r2SCANh predicts that zircon-type LuPO4 [I41/amd] has a bulk modulus of 165 GPa. As measured, it has a bulk modulus of 184 GPa (powder, high-pressure X-ray diffraction). BEEF-vdW gives BaB6 (barium boride) [Pm-3m] a bulk modulus of 145 GPa. PBE+U gives helvine (Be3Mn4Si3O12S) a bulk modulus of 110 GPa. Measurements on Be3Mn4Si3O12S (P-43n) find a bulk modulus of 111 GPa (helvite, single crystal, single-crystal compression). PET-OMat, Reuss's bound at 300 K, on a structure that the potential relaxed and DFT didn't gives cubic GaV4S8 a bulk modulus of 61 GPa. Experimentally, it has a bulk modulus of 116.3 GPa (single crystal, 295 K, single-crystal synchrotron X-ray diffraction in a diamond anvil cell). LDA gives Ni3V2O8 (nickel vanadium oxide) [Cmce] a bulk modulus of 166 GPa. In experiments on it, the bulk modulus is 139 GPa (kagome staircase, orthorhombic, 298 K, third-order Birch-Murnaghan fit, hydrostatic data up to 7.6 GPa, synchrotron powder XRD). MS2 predicts that rhombohedral Bi2Te3 [R-3m] has a bulk modulus of 15 GPa. Measurements on Bi2Te3 (R-3m) find a bulk modulus of 37.4 GPa (at room temperature). BEEF-vdW predicts that rutile MnF2 [P42/mnm] has a bulk modulus of 80 GPa. When it is measured, the bulk modulus is 89.81 GPa (rutile, 298 K, adiabatic, Hill average from single-crystal elastic constants, ultrasonic pulse). r2SCAN+D4 gives EuIrGe3 (europium iridium germanide) [I4mm] a bulk modulus of 105 GPa. Experimentally, it has a bulk modulus of 101.4 GPa (powder, synchrotron XRD in neon). SCAN predicts that chalcopyrite ZnSnP2 has a bulk modulus of 74 GPa. In the lab, ZnSnP2 (I-42d) shows a bulk modulus of 69.4 GPa (chalcopyrite, 298 K). vdW-DF3-opt2, Reuss's bound, as under hydrostatic pressure predicts that PbAlO(BO3) [Pnma] has a bulk modulus of 76 GPa. vdW-DF3-opt2 gives InSb-I a bulk modulus of 40 GPa. Experiment gives it a bulk modulus of 47 GPa (zincblende). PET-OMAD, Reuss's bound at 300 K, on a structure that the potential relaxed and DFT didn't predicts that galenobismutite (PbBi2S4) has a bulk modulus of 52 GPa. In experiments on it, the bulk modulus is 51 GPa (galenobismutite, single crystal, third-order Birch-Murnaghan fit to 20.9 GPa, X-ray diffraction under pressure). r2SCAN+D4 predicts that alpha-Bi2Se3 has a bulk modulus of 30 GPa. In the lab, it shows a bulk modulus of 53 GPa (rhombohedral tetradymite, 300 K, high-pressure powder XRD). rev-vdW-DF2 predicts that ferroelectric LiNbO3 [R3c] has a bulk modulus of 114 GPa. When LiNbO3 (R3c) is measured, the bulk modulus is 112 GPa. vdW-DF3-opt2 gives akermanite Ca2MgSi2O7 a bulk modulus of 94 GPa. In experiments on it, the bulk modulus is 93.5 GPa (powder, synchrotron X-ray diffraction). r2SCAN gives dimorphite (As4S3) a bulk modulus of 6 GPa. As measured, it has a bulk modulus of 17 GPa (dimorphite, isothermal, static compression). optB88-vdW gives hcp Ru a bulk modulus of 313 GPa. When it is measured, the bulk modulus is 320.8 GPa (hcp). LDA gives fcc Ca [Fm-3m] a bulk modulus of 19 GPa. Measurements on it find a bulk modulus of 17.5 GPa (298 K). LDA, Reuss's bound, as under hydrostatic pressure predicts that orthorhombic Al2W3O12 has a bulk modulus of 45 GPa. vdW-DF3-opt2 gives dhcp La [P63/mmc] a bulk modulus of 28 GPa. Measurements on it find a bulk modulus of 24.3 GPa (300 K). PBE predicts that α-Al2O3 has a bulk modulus of 230 GPa. Measurements on it find a bulk modulus of 255 GPa. revTPSS predicts that inverse spinel MgIn2S4 [Imma] has a bulk modulus of 70 GPa. PBE+U, Reuss's bound, as under hydrostatic pressure gives crocoite (PbCrO4) a bulk modulus of 27 GPa. Measurements on PbCrO4 (P21/c) find a bulk modulus of 57 GPa (powder, 295 K, X-ray diffraction in a diamond cell). r2SCAN+rVV10 predicts that NaCl-type YS has a bulk modulus of 103 GPa. Experiment gives it a bulk modulus of 93 GPa.